When Ag_Zn in ordered Mg0.4Cd0.4Zn0.2S in Cm (1 in 5) is calculated with HSE06, the theoretical widest gap near the Fermi level is 2.132 eV, the theoretical gap between filled and empty levels is 0.700 eV, the net spin moment of the cell is 1 μB and the largest spin moment on one atom is 0.244 μB. When CsKZnSn in P21/m is calculated with HSE06, the theoretical widest gap near the Fermi level is 0.578 eV and the theoretical gap between filled and empty levels is 0.578 eV. When Al5PSb4 in Imm2 is calculated with HSE06, the theoretical widest gap near the Fermi level is 1.352 eV and the theoretical gap between filled and empty levels is 1.352 eV. We ran DD-PBE0 on Al6N5As in R3 and found that its theoretical widest gap near the Fermi level is 3.432 eV and its theoretical gap between filled and empty levels is 3.432 eV. We ran r2SCAN on NaCuCdS2 in P3m1 and found that its theoretical widest gap near the Fermi level is 0.439 eV and its theoretical gap between filled and empty levels is 0.439 eV. When O substituting for S in Ag2HgGeS4 in I-42m (1 in 16) is calculated with HSE06, the theoretical widest gap near the Fermi level is 1.182 eV and the theoretical gap between filled and empty levels is 1.182 eV. We ran r2SCAN on neutral V_O (next to 2 Mg and 2 Zn) in ordered Mg0.4Cd0.2Zn0.4O in C2 (30-atom cell) and found that its theoretical widest gap near the Fermi level is 1.990 eV and its theoretical gap between filled and empty levels is 1.990 eV. We ran HSE06 on neutral Li_i in LaOH in F-43m (24-atom cell) and found that its theoretical widest gap near the Fermi level is 3.675 eV, its theoretical gap between filled and empty levels is 0.000 eV and its largest spin moment on one atom is 0.200 μB. We ran vdW-DF3-opt1 on CuGaSnSe4 in I-4 and found that its theoretical widest gap near the Fermi level is 0.398 eV and its theoretical gap between filled and empty levels is 0.398 eV. When CuGaSnSe4 (tetragonal) is measured, the band gap is 1.42 eV. We ran HSE12 on tribarium silicate in I4/mcm and found that its theoretical widest gap near the Fermi level is 5.425 eV and its theoretical gap between filled and empty levels is 5.425 eV. When Gd_La in orthorhombic lanthanum tantalate (1 in 4) is calculated with HSE06, the theoretical widest gap near the Fermi level is 4.961 eV, the theoretical gap between filled and empty levels is 4.961 eV, the net spin moment of the cell is 7 μB and the largest spin moment on one atom is 6.926 μB. We ran HSE06 on Cl_S (site 3 of 4) in CsIn5S8 in C2/m (12.5% Cl) and found that its theoretical widest gap near the Fermi level is 1.808 eV and its theoretical gap between filled and empty levels is 0.000 eV. When Bi substituting for Ge (site 3 of 3) in LiGeSe2 in P-1 (1 in 6) is calculated with HSE06 (remark: doubtful), the theoretical widest gap near the Fermi level is 0.765 eV. Experimentally, undoped LiGeSe2 (P-1) has a band gap of 2.08 eV (UV-visible-NIR diffuse reflectance). When Mg substituting for Ge in pyrite-type GeN2 in Pa-3 (6.25% Mg) is calculated with HSE06, the theoretical widest gap near the Fermi level is 3.486 eV and the theoretical gap between filled and empty levels is 0.000 eV. We ran HSE06 on H_F (4-fold site) in Na2ScAgF6 in R3 (1 in 24) and found that its theoretical widest gap near the Fermi level is 4.680 eV and its theoretical gap between filled and empty levels is 4.680 eV. We ran HSEsol on Ga_Sn in Cs2Au2SnS4 in C2/c (1 in 4) and found that its theoretical widest gap near the Fermi level is 1.575 eV, its theoretical gap between filled and empty levels is 1.297 eV, its net spin moment of the cell is 1 μB and its largest spin moment on one atom is 0.323 μB.